{"compound": "hexagonal CaCuP", "space_group": "P63/mmc, #194", "system": "under uniaxial strain of +3% in the [0001] direction, other dimensions fixed", "method": "PET-OMAD-S (machine-learned potential)", "softest optical mode frequency at q = 0 (negative if unstable) [cm-1]": 92.71}
{"compound": "hexagonal LiMnF3", "space_group": "P6322, #182", "method": "DFT (PBE)", "remark": "not the ground state", "cell volume per atom [A^3/atom]": 11.2}
{"compound": "hexagonal actinium triiodide", "space_group": "P63/m, #176", "method": "r2SCAN+D4", "cell volume per atom [A^3/atom]": 42.0}
{"compound": "monoclinic YScTaNbO8", "space_group": "P2, #3", "method": "LAK", "electron band mass [m₀]": 2.19}
{"compound": "rhombohedral lutetium orthoaluminate", "space_group": "R3m, #160", "method": "DFT (PBE)", "remark": "without LO-TO splitting", "maximum zone-center phonon frequency (no LO-TO splitting) [cm-1]": 663}
{"compound": "hexagonal Ag3Li3Ga2", "space_group": "P-6m2, #187", "method": "DFT (PBE)", "theoretical band-gap energy [eV]": 0.00}
{"compound": "tetragonal MnFeCo6", "space_group": "P4/mmm, #123", "method": "PET-OMat-S (machine-learned potential)", "elastic stiffness coefficient c44 [GPa]": 126.2, "Poisson's ratio from the Hill-averaged bulk and shear moduli": 0.155, "speed of sound (longitudinal, polycrystalline) [km/s]": 4.801, "speed of sound (shear waves, polycrystal) [km/s]": 3.067, "θD from elastic constants [K]": 451.7}
{"compound": "cubic TiNbRu2", "space_group": "Fm-3m, #225", "method": "PET-MAD-S 1.6 (machine-learned potential)", "softest optical mode frequency at q = 0 (negative if unstable) [cm-1]": 188.9}
{"compound": "tetragonal Mn2Fe2PdNi3", "space_group": "P4mm, #99", "method": "PET-OMat-S (machine-learned potential)", "bulk modulus B [GPa]": 158}
{"compound": "monoclinic ordered Sn0.0625Si0.4375Ge0.5", "space_group": "Pm, #6", "method": "PET-OMat-S (machine-learned potential)", "bulk modulus B [GPa]": 68}
{"compound": "VZn3", "space_group": "Pm-3m", "method": "DFT (PBE)", "cell volume per atom [A^3/atom]": 14.0, "experiment": "volume 14.24 Å³/atom (diffraction)"}
{"compound": "orthorhombic HfNbW2Si4", "space_group": "Pmm2, #25", "method": "PET-OMat-S (machine-learned potential)", "cell volume per atom [A^3/atom]": 16.1}
{"compound": "tetragonal ZnSnO2", "space_group": "P4mm, #99", "system": "cell parameters taken from CdSnO2", "method": "PBE+D3(BJ)", "⟨dNN⟩ [Å]": 2.097, "average distance from the Zn site to its 4 nearest neighbors [Å]": 2.041}
{"compound": "triclinic ordered Na0.5Li0.5LaTi2O6", "space_group": "P1, #1", "method": "MACE-MPA-0 (machine-learned potential)", "formation energy from the elements [eV per atom]": -3.20}
{"compound": "tetragonal CaTiO3", "space_group": "I4/mcm", "method": "DFT (PBE)", "theoretical direct gap Eg,dir [eV]": 2.313, "experiment": "CaTiO3 (orthorhombic perovskite, Pnma): smallest direct gap 3.5 eV (Gamma-Gamma, approximate)"}
{"compound": "bismuthinite (bismuth trisulfide)", "space_group": "Pnma, #62", "system": "+1.2% (001) biaxial strain", "method": "HSE06 hybrid DFT", "theoretical band-gap energy [eV]": 2.02, "experiment": "unstrained Bi2S3 (orthorhombic, Pnma): band gap 1.3 eV"}
{"compound": "tetragonal SrPbHf2O6", "space_group": "P4/mmm, #123", "method": "DFT (PBE)", "remark": "doubtful", "electron band mass [m₀]": 0.82}
{"compound": "Ge2SSe", "space_group": "Pmn21", "system": "at 4.5 GPa", "method": "rVV10", "softest optical mode frequency at q = 0 (negative if unstable) [cm-1]": 43.22}
{"compound": "baddeleyite-type hafnium dioxide", "method": "DFT (PBEsol)", "density [g/cm^3]": 10.32, "a [Å]": 5.078, "length of lattice vector b [Å]": 5.157, "c [Å]": 5.246, "∠(a, c) of the conventional cell [degrees]": 99.65, "experiment": "density 10.108 g/cm³ (monoclinic, baddeleyite type, 298 K, X-ray density), a = 5.117, b = 5.175, c = 5.291 Å (on the paper's own axes)"}
{"compound": "hexagonal Ti3AlSi2", "space_group": "P63/mmc, #194", "method": "r2SCAN meta-GGA", "remark": "doubtful: it includes the strain energy of another functional's geometry", "formation energy from the elements [eV per atom]": -0.30}
{"compound": "Pb2AlNbO6", "space_group": "P4/mmm", "method": "PW91", "remark": "doubtful", "electron band mass [m₀]": 0.40}
{"compound": "BiNbO4", "space_group": "Cmmm", "method": "MACE-MPA-0 (machine-learned potential)", "cell volume per atom [A^3/atom]": 14.7, "experiment": "BiNbO4 (P-1): volume 13.55 Å³/atom (diffraction)"}
{"compound": "B1 lutetium monosulfide", "method": "DFT (PBE)", "density of states within about 0.2 eV of the Fermi energy [states/eV per atom]": 0.424, "Fermi velocity averaged over the Fermi surface [10⁵ m/s]": 9.084}
{"compound": "tetragonal Ti7Cu3Al4", "space_group": "P4mm, #99", "method": "DFT (PBE)", "a [Å]": 2.814, "c [Å]": 27.23, "density [g/cm^3]": 4.881, "⟨dNN⟩ [Å]": 2.754}
{"compound": "orthorhombic Ta2TiC3", "space_group": "Immm, #71", "method": "PET-OMAD-S (machine-learned potential)", "cell volume per atom [A^3/atom]": 10.6}
{"compound": "tetragonal KInSe2", "space_group": "I-42d, #122", "system": "-1% (001) biaxial strain", "method": "PET-OMat-S (machine-learned potential)", "cell volume per atom [A^3/atom]": 34.6, "experiment": "unstrained KInSe2 (C2/c): volume 31.17 Å³/atom (diffraction)"}
{"compound": "HfSnSi4Ge6", "space_group": "C222", "method": "SevenNet-l3i5 (machine-learned potential)", "Hill shear modulus [GPa]": 22.83, "Young's modulus E in the Hill approximation [GPa]": 61.88}
{"compound": "monoclinic Be3CdO4", "space_group": "Pm, #6", "system": "cell parameters taken from Be3ZnO4", "method": "DFT (PBEsol)", "low-frequency dielectric constant": 8.4}
{"compound": "hexagonal CaCdAsBr", "space_group": "P-6m2, #187", "method": "DFT (PBE)", "bulk modulus B [GPa]": 34}
{"compound": "trigonal W3VS7Se", "space_group": "P3m1, #156", "system": "+1.2% (0001) biaxial strain", "method": "PBE+D3(BJ)", "out-of-plane strain normal to (0001) [%]": -0.369}
{"compound": "Pb2TiNbO6", "space_group": "P4/mmm", "method": "DFT (PBE)", "density of states within about 0.2 eV of the Fermi energy [states/eV per atom]": 0.234}
{"compound": "trigonal ordered In0.25Al0.75P", "space_group": "P3m1, #156", "method": "DFT (PBE)", "electron band mass [m₀]": 0.39}